Simulation summary

r²SCAN+U gives Ho5Cr2O12 (space group C2) an average volume per atom of 12.4 A^3/atom. r2SCAN predicts that YAg$_{3}$ (space group Pmmn, #59) (no spin) has an average volume per atom of 20.1 A^3/atom. r2SCAN gives Mg$_{3}$NBr (space group R3m, #160) a formation enthalpy of -0.72 eV per atom. r²SCAN+rVV10 predicts that Bi$_{4}$TeS$_{5}$ (space group Pnma, #62) has a density of 6.85 g/cm3, a signed distance to the hull of all other phases (positive above) of 42 meV/atom and a cohesive energy of 3.19 eV per atom. r²SCAN+rVV10 gives W$_{3}$S$_{7}$ (space group Pmmn, #59) a density of 6.01 g/cm3, a signed distance to the hull of all other phases (positive above) of 218 meV/atom, a cohesive energy of 5.28 eV per atom and a DOS at the Fermi level of 0.24 per eV per atom. r2SCAN gives CaZr$_{3}$P$_{4}$ (space group R$\bar{3}$m, #166) a bulk modulus of 110 GPa. PBEsol predicts that CuAl2-type FeGe$_{2}$ has a calculated bandgap energy of 0.00 eV. As measured, FeGe2 (I4/mcm) has a band gap of 0 eV (metallic, no gap). r2SCAN gives SrZr$_{3}$CS$_{5}$ (space group P2$_{1}$/c, #14) a formation enthalpy of -1.80 eV per atom. r2SCAN gives Y$_{2}$CoVN$_{4}$ (space group P2$_{1}$/c, #14) a formation enthalpy of -1.26 eV per atom. r²SCAN+rVV10 gives Ni2Sb2Te5 (space group C2/m) an average volume per atom of 25.6 A^3/atom. r2SCAN gives CrPd$_{5}$Ag$_{4}$ (space group R$\bar{3}$m, #166) a maximum atomic magnetic moment μ$_{max}$ of 3.31 Bohr magnetons, a saturation magnetization of 0.00 T, an unsigned degree of spin polarisation at E$_{F}$ of 0.00 % and a ferromagnetic stabilization energy relative to the lowest competing magnetic order of -337 meV per magnetic atom. r2SCAN gives Rb$_{3}$Ba$_{7}$Ni$_{5}$Ir$_{5}$O$_{30}$ (space group P3m1, #156) a density of 7.26 g/cm3, a signed distance to the hull of all other phases (positive above) of 23 meV/atom, a cohesive energy of 4.90 eV per atom and a DOS at the Fermi level of 0.19 per eV per atom. r²SCAN+rVV10 gives HfFe$_{3}$Ag$_{2}$As$_{4}$ (space group P2$_{1}$/m, #11) a density of 8.57 g/cm3, a signed distance to the hull of all other phases (positive above) of 77 meV/atom, a cohesive energy of 4.25 eV per atom and a DOS at the Fermi level of 0.43 per eV per atom. r2SCAN gives GeRuO$_{3}$ (space group P2$_{1}$/c, #14) a magnetic moment per atom of 0.00 μB/atom. r2SCAN predicts that MgBe$_{8}$P$_{6}$ (space group P2/c, #13) has a density of 2.30 g/cm3, a signed distance to the hull of all other phases (positive above) of 12 meV/atom and a cohesive energy of 3.90 eV per atom. r2SCAN gives Sn$_{2}$Ge (space group Pnma, #62) a density of 5.55 g/cm3, a signed distance to the hull of all other phases (positive above) of 34 meV/atom, a cohesive energy of 3.43 eV per atom and a DOS at the Fermi level of 0.01 per eV per atom. r2SCAN predicts that MnFeIn2O6 (space group P21/c) has an average volume per atom of 10.8 A^3/atom. r2SCAN gives YNbF$_{6}$ (space group R$\bar{3}$m, #166) a density of 3.70 g/cm3, a signed distance to the hull of all other phases (positive above) of 125 meV/atom and a cohesive energy of 5.65 eV per atom. r2SCAN predicts that CaZnUO5 (space group P21/c, monoclinic) has a formation enthalpy of -2.88 eV per atom. r²SCAN+rVV10 predicts that 2H-SnS2 (space group P-3m1) has an average volume per atom of 23.1 A^3/atom. r2SCAN gives CuZn$_{2}$O$_{3}$ (space group P6$_{3}$/mmc, #194) a density of 6.03 g/cm3, a signed distance to the hull of all other phases (positive above) of 124 meV/atom, a cohesive energy of 3.78 eV per atom and a DOS at the Fermi level of 0.18 per eV per atom. r2SCAN gives V$_{2}$O$_{5}$ (space group C2/c, #15) a formation enthalpy of -2.44 eV per atom. In experiments on V2O5 (orthorhombic, Pmmn), the formation enthalpy is -1558 kJ/mol (298 K). r²SCAN+U predicts that manganite (MnO(OH)) has a bulk modulus of 109 GPa. In the lab, it shows a bulk modulus of 91 GPa (powder, high-pressure X-ray diffraction to 10.1 GPa). r2SCAN gives Zr$_{2}$MnCoSi$_{2}$ (space group P2$_{1}$/m, #11) a modulus of elasticity in shear of 98 GPa and a Young's modulus E of 239 GPa.